Simulation summary

formula  symmetry  system  method  remark  result  expt.
PbSiS4  P-4m2  -  LDA  -  calculated smallest valence-to-conduction band gap at the same k-point 0.499 eV  -
MnFePt  No. 107  -  r2SCAN  -  magnetic moment 0.0 μB per atom  -
MoSeTe  No. 186  -  LDA  -  energy difference ΔE with respect to the P$\bar{6}$m2 ordered configuration -7.115 meV atom⁻¹  -
SnReS2Se2  Cm  -  HSEsol  -  maximum local spin moment 1.052 μ_B  -
CuF$_{2}$  No. 61  [100] axis strained uniaxially by +1%  LDA+U  -  calculated smallest valence-to-conduction band gap at the same k-point 2.693 eV  -
MnBr$_{2}$  No. 12  -  LDA  -  maximum local spin moment 4.233 μ_B  MnBr2 (CdI2 type, P-3m1): ordered moment = 5 μB (for Mn)
PtNiSi$_{2}$  No. 31  -  SevenNet-0 (machine-learned potential)  -  mean atomic volume 14 Å3/atom  -
ordered LiTa$_{0.5}$Nb$_{0.5}$O$_{3}$  No. 146  -  HSE06@PBE  -  calculated band gap 6.1 eV  -
ordered Ge$_{2.5}$Si$_{0.5}$N$_{4}$  No. 216  -  PBE  -  average electron effective mass 0.39 mₑ  -
CuIn$_{4}$GaS$_{8}$  No. 216  (111)-plane biaxial strain: +1%  PBE  -  mean atomic volume 22 Å3/atom  -
MgMnO$_{2}$  No. 166  -  SCAN  not the ground state  magnetic moment 1.2 μB per atom  -
VSnS$_{4}$  No. 10  -  HSEsol  not the ground state  magnetic moment 0.0 μB per atom  -
InScAlN$_{3}$  No. 156  at the lattice parameters of InGaAlN$_{3}$  PBEsol  -  reciprocal of the direction-averaged inverse hole effective mass 0.628 mₑ  -
NbMoTiVSi$_{4}$  No. 25  +2.4% equibiaxial strain in (010), other strain components zero  r2SCAN  -  electronic density of states near the Fermi level (within about 0.2 eV) 0.525 states/eV per atom  -
Pt6PbSi2  P-62m  -  r2SCAN  -  electronic density of states near the Fermi level (within about 0.2 eV) 0.204 states/eV per atom  -
Cu$_{2}$CdSnO$_{4}$  No. 164  [1$\bar{1}$00] axis strained uniaxially by -2%  SevenNet-l3i5 (machine-learned potential)  -  mean atomic volume 15 Å3/atom  -
AuMn2CoO4  Pmmm  -  LDA (VWN)  -  electronic density of states near the Fermi level (within about 0.2 eV) 0.413 states/eV per atom; spin polarization near the Fermi level 26.16 %; maximum local spin moment 3.958 μ_B  -
Sr$_{2}$ZrSnO$_{6}$  No. 38  -  PBEsol  -  calculated density 5.806 g/cm^3; average nearest-neighbour interatomic distance 2.205 angstrom; unit-cell parameter a 4.117 angstrom; lattice constant b 8.176 angstrom; c-axis length 8.176 angstrom; average Sr-site bond length (4 nearest neighbors) 2.881 angstrom  -
HfZrCN  P2/m  started as P2/m (form 1)  PBEsol  -  E$_{form}$ -1.5 eV atom⁻¹  -
ordered NiGe$_{0.25}$Si$_{0.75}$  No. 146  (0001)-plane biaxial strain: -3.6%  PBE  -  unit-cell parameter a 6.203 angstrom; c-axis length 8.403 angstrom; calculated density 6.969 g/cm^3; average nearest-neighbour interatomic distance 2.349 angstrom; shortest Ge–neighbor distance in the first coordination shell 2.438 angstrom; maximum first-shell Ge–neighbour separation r$_{max}$ 2.593 angstrom  -
RbAu$_{3}$O$_{2}$  No. 164  -  PBE  -  elastic constant C$_{44}$ 0.93 GPa  -
Cd$_{2}$InVO$_{6}$  No. 12  [001] axis strained uniaxially by -2%  PBEsol  -  mean atomic volume 12 Å3/atom  -
CSi$_{2}$  No. 44  -  PBE  -  mean atomic volume 13 Å3/atom  -
RuRh$_{2}$Co$_{3}$  No. 156  -  PBE  -  E$_{form}$ 0.1 eV atom⁻¹  -
alpha-Li$_{2}$O  -  (001)-plane biaxial strain: +3.6%  r²SCAN+D3(BJ)  -  energy difference ΔE with respect to the unstrained lattice 14.88 meV atom⁻¹; mean in-plane stress σ$_{∥}$ (positive = tensile) 7.967 GPa  -
rocksalt ZrN  -  [001] axis strained uniaxially by +1.5%  MACE-MPA-0 (machine-learned potential)  -  wavenumber of the lowest-lying optical phonon at the Brillouin zone centre (negative if imaginary) 387.5 cm^-1  -
ordered Pb$_{3}$Mg$_{0.5}$Zn$_{0.5}$Se$_{4}$  No. 10  -  GFN1-xTB (tight binding)  -  G$_{H}$ 25.99 GPa; Young's modulus (Voigt–Reuss–Hill average) 70.09 GPa  -
Ga$_{2}$Al$_{4}$As$_{3}$Sb$_{3}$  No. 8  -  PBE0@PBE  -  calculated band gap 1.7 eV  -
Mg4AlSb  R-3m  on the lattice of Mg4InSb  PBEsol  doubtful  electronic density of states near the Fermi level (within about 0.2 eV) 0.234 states/eV per atom  -
Mo$_{7}$Ag  No. 12  (001)-plane biaxial strain: +2%  EAM (force field)  -  energy difference ΔE with respect to the unstrained lattice 14.73 meV atom⁻¹; mean in-plane stress σ$_{∥}$ (positive = tensile) 7.215 GPa  -
GeSiO3  Amm2  -  PBE  doubtful  average Si-site bond length (6 nearest neighbors) 2.124 angstrom  -
PtSi  No. 216  -  LDA  doubtful: it includes the strain energy of another functional's geometry  E$_{form}$ -0.3 eV atom⁻¹  PtSi (Pnma): formation enthalpy = -120 kJ/mol (298.15 K)